Q: What does DFT-PBEsol give for alpha-Zn₃P₂ ((001) plane strained biaxially by -3%)?
A: The volume per atom is 17.4 Å³/atom.
As measured, unstrained Zn3P2 (P42/nmc) has a volume of 18.59 Å³/atom (diffraction).

Task: estimate the DFT-r2SCAN result for Pd₃Co₃Ni [I4mm, No. 107].
Answer: volume per atom 12.6 Å³/atom

Q: What does r2SCAN50 give for MnZnF4 [Pnc2] (remark: not the ground state)?
A: The volume per atom is 11.8 Å³/atom.

Task: estimate the DFT-PBEsol result for HfSi6C7 [Imm2].
Answer: volume per atom 11.0 Å³/atom

Q: What does DFT-PBEsol give for CoPt₇ [Fm-3m, No. 225] (magnetic ordering: ferromagnetic)?
A: The volume per atom is 14.6 Å³/atom.

Q: What does DFT-PBEsol give for Nb₃Cu₅ [P4/mmm, No. 123]?
A: The volume per atom is 13.7 Å³/atom.

Q: What does DFT-PBEsol give for Bi2Si3O9 [P63/m] (+2.4% uniaxial strain along [1-100])?
A: The volume per atom is 13.9 Å³/atom.

Q: What does DFT-HSE06 give for ZrV2N [P4/nmm]?
A: The volume per atom is 12.8 Å³/atom.